DFT results

PBEsol predicts that MgSc$_{2}$HfO$_{6}$ in R$\bar{3}$, rhombohedral has a volume of 12.0 Å³/atom.
DD-r2SCANH gives beta-GaS in P6$_{3}$/mmc, hexagonal (+2.25% uniaxial deformation along [0001]) a calculated band gap of 2.95 eV. In the lab, unstrained GaS (P63/mmc) shows a band gap of 2.4 eV (approximate).
LDA gives Cd$_{2}$Sn$_{2}$S$_{3}$Te in Amm2, orthorhombic (remark: doubtful: it includes the strain energy of another functional's geometry) a formation energy of -0.28 eV/atom.
revTPSS gives Ni$_{6}$Zn$_{2}$C in Fm$\bar{3}$m, cubic a formation energy of -0.20 eV/atom.
optB88-vdW predicts that AgAlO2 in P63/mmc has a calculated band gap of 1.58 eV. As measured, AgAlO2 (Pna21) has a band gap of 2.8 eV (powder).
LDA predicts that GaBr$_{2}$I in C2/m, monoclinic (P = 1 GPa) (remark: without LO-TO splitting) has a highest zone-center phonon of 313 cm-1.
r2SCAN+rVV10 predicts that Bi2Sc2STe5 in R3m has a density of 6.341 g/cm³, a mean distance to the nearest neighbour of 2.895 Å, a lattice constant a of 4.195 Å, a lattice constant c of 60.71 Å and a mean distance from the Sc site to its 6 nearest neighbours of 2.942 Å.
HSE06 gives rock-salt ZnO in Fm$\bar{3}$m, cubic (biaxially strained by -0.75% in the (110) plane) a calculated band gap of 2.54 eV. As measured, unstrained ZnO (adamantine, P63mc) has a band gap of 3.3 eV (300 K).
HSE06 predicts that Ti$_{3}$In in I4/mmm, tetragonal has a volume of 17.9 Å³/atom.
PBEsol predicts that SrPbF$_{6}$ in R$\bar{3}$, rhombohedral (remark: doubtful) has a lowest optical phonon at the zone centre (negative if imaginary) of 37.29 cm⁻¹.
r2SCAN gives CuCo5 in P-62m a formation energy of 0.05 eV/atom.
r2SCAN gives TiSi3C4 in P3m1 (+1.6% uniaxial strain along [1-100]) a volume of 11.1 Å³/atom.
PBEsol gives Zr2Si in I4/mcm (remark: without LO-TO splitting) a highest zone-center phonon of 340 cm-1.
GLLB-SC gives SrGaAs in P3m1, trigonal a hole mass (harmonic mean over directions) of 0.296 m_e.
HSE06 gives Mo4Se3 in R-3m (on the lattice of Bi4Se3) a magnetic moment of 0.86 μB/atom.
HSE06 gives NaAlO$_{2}$ in I$\bar{4}$2d, tetragonal a density of 2.782 g/cm³, a mean distance to the nearest neighbour of 1.911 Å, a lattice constant a of 5.020 Å, a lattice constant c of 7.764 Å and a mean distance from the Na site to its 4 nearest neighbours of 2.356 Å. Experimentally, NaAlO2 (Pna21) has a density of 2.69 g/cm³.
AM05 predicts that Mg$_{2}$CdZnSe$_{3}$S in Amm2, orthorhombic has a volume of 25.1 Å³/atom.
HSE06 gives Ca$_{6}$S$_{5}$Se in C2/m, monoclinic (-1% uniaxial deformation along [100]) a calculated band gap of 3.26 eV.
r2SCAN gives Nb$_{3}$WMo$_{4}$ in P4/mmm, tetragonal a resistivity at 300 K of 5.0 μΩ cm.
r2SCAN gives MgHg$_{3}$S$_{4}$ in C2/m, monoclinic a formation energy of -0.49 eV/atom.
HSE06 predicts that Co2FeAl in Fm-3m (+1.5% uniaxial strain along [111]) has a density of states within about 0.2 eV of the Fermi level of 0.519 states/eV per atom, a spin polarisation near the Fermi level of -47.62 %, a largest spin moment on one atom of 3.187 μB, an energy relative to the unstrained cell of 1.997 meV/atom and a uniaxial stress, positive in tension of 4.126 GPa. As measured, CoFe0.5Al0.5 (Pm-3m) has an ordered moment of 2.68 μB (film, 10 nm, for Fe, 300 K, XMCD sum rules).
LDA gives Cu2CdZrS2Se2 in Fmm2 an electron effective mass of 0.75 m_e.
SCAN predicts that AlInSi$_{2}$O$_{7}$ in C2, monoclinic has an electron effective mass of 0.45 m_e.
r2SCAN+SOC predicts that Na2ThP2 in P-3m1 (+3% uniaxial strain along [0001]) has an energy relative to the unstrained cell of 3.475 meV/atom and a uniaxial stress, positive in tension of 1.447 GPa.